Calculated properties

* NbMo₃S₄Se₄ (P3m1): GGA-PBE (remark: doubtful: it includes the strain energy of another functional's geometry) formation energy from the elements -0.77 eV/atom
* SnPb₂I₆ (P3m1), +1.5% biaxial strain in the (0001) plane: rev-vdW-DF2 volume per atom 42.5 Å³/atom
* zinc-blende InSb, +1% uniaxial strain along [110]: MACE-MPA-0 (machine-learned potential) strain energy 0.505 meV per atom, axial stress under uniaxial loading (tensile positive) 0.446 GPa
* GaIn₃Te₃Se (Immm): PET-OMAD-S (machine-learned potential) volume per atom 26.9 Å³/atom
* PaNa₃F₈ (I4/mmm), -1.2% uniaxial strain along [001]: r²SCAN min. optical phonon freq. at Γ (imag. as negative) 62.06 1/cm, average high-frequency dielectric constant 2.200, directionally averaged long-wavelength refractive index 1.483, birefringence (ne − no) -0.012
* Ta₃Ge₂Si₄ (C2): r²SCAN volume per atom 15.0 Å³/atom
* IrV2RuO6 (R3): PET-OMat-S (machine-learned potential) single-crystal elastic constant C44 136.1 GPa, isotropic Poisson ratio (VRH) 0.408
* ZnSiO3 (Ibam), -2% biaxial strain in the (100) plane: MACE-MPA-0 (machine-learned potential) volume per atom 14.2 Å³/atom; vs measured: unstrained ZnSiO3 (C2/c): volume 11.05 Å³/atom (diffraction)
* ReMgSr₂O₆ (Fm3̄m), +4.5% shear strain between [001] and [110]: PET-OMat-S (machine-learned potential) strain energy 5.972 meV per atom, shear stress component 3.368 GPa
* Ta₂LaLiO₇ (I4̄m2): r²SCAN electron effective mass 0.54 mₑ
* LaRhSi3 (I4mm): r²SCAN (remark: doubtful: it includes the strain energy of another functional's geometry) formation energy from the elements -0.86 eV/atom
* AlAsO₄ (I4̄), on the lattice of AlPO4: HSE06@PBE computed smallest direct gap 6.510 eV
* V2Se2Te (R3m): rev-vdW-DF2 formation energy from the elements -0.44 eV/atom
* cubic Heusler GaMn₃, +0.5% biaxial strain in the (001) plane: GGA-PBE (remark: not the ground state; doubtful) D(E) averaged from about 0.2 eV below to about 0.2 eV above EF 1.060 states/eV per atom, spin polarisation in the vicinity of the Fermi level -28.60 %
* CrC (Fm3̄m): GGA-PBE volume per atom 8.4 Å³/atom
* KInS2 (R-3m), +1.5% biaxial strain in the (0001) plane: GGA-PBEsol computed smallest direct gap 2.058 eV
* MoTaN₂ (C2/m): GGA-PBE smallest first-neighbour distance of tantalum 2.180 Å, longest Ta bond length in the first coordination shell 2.250 Å
* SnBiSbS4 (R3m): rVV10 computed bandgap energy 0.44 eV
* GaAlAsSb (P3m1), +1% uniaxial strain along [1-100], other dimensions held: SevenNet-0+D3(BJ) (machine-learned potential) strain energy 0.681 meV per atom, axial stress under uniaxial loading (tensile positive) 0.841 GPa
* Mg2Zn2STe3 (Pm): GGA-PBEsol computed smallest direct gap 0.522 eV
* SrRuO3 (I4/mcm): rVV10 D(E) averaged from about 0.2 eV below to about 0.2 eV above EF 0.389 states/eV per atom, spin polarisation in the vicinity of the Fermi level -36.98 %, maximum atom-resolved spin moment 1.332 μB; vs measured: SrRuO3 (Pnma): ordered moment 1.4 μB (for Ru, neutron powder diffraction)
* LaBiAl2O6 (R32): r2SCAN+D3(BJ)-ATM volume per atom 10.8 Å³/atom
* Ti₂PbBaO₆ (Amm2), at 9 GPa: RPBE computed bandgap energy 2.02 eV
* PtCo₂TiSi₄ (Pm), -1% uniaxial strain along [100]: GGA-PBE volume per atom 13.6 Å³/atom
* ZrHf₂Se₆ (P3̄m1): PBE+D3(BJ) volume per atom 24.3 Å³/atom
* NbTaNa₂O₆ (R3): GW (G0W0 from PBE) computed smallest direct gap 3.985 eV
* VNbC2 (P4/mmm): GGA-PBE (remark: doubtful: it includes the strain energy of another functional's geometry) ΔE vs. R3̄m order 34.23 meV per atom
* rutile HfO₂: LDA (VWN) (remark: doubtful: it includes the strain energy of another functional's geometry) relative energy (fluorite-type polymorph taken as zero) 20.28 meV per atom
* zinc-blende CdTe, +2.4% uniaxial strain along [110]: revPBE hole effective mass (harmonic mean over directions) 0.188 mₑ; vs measured: unstrained CdTe (zincblende, F-43m): hole mass 0.63 m_e (300 K)
* PdFe₂Mn (P6̄m2): GGA-PBE (remark: doubtful) computed bandgap energy 0.00 eV
* GaInN2 (Cm): HSE06@PBE computed bandgap energy 1.68 eV; vs measured: In0.5Ga0.5N (alloy, wurtzite, P63mc): band gap 1.75 eV (film, 295 K, optical absorption)
* W2IrAg (Pmm2), at 3 GPa: LAK computed bandgap energy 0.00 eV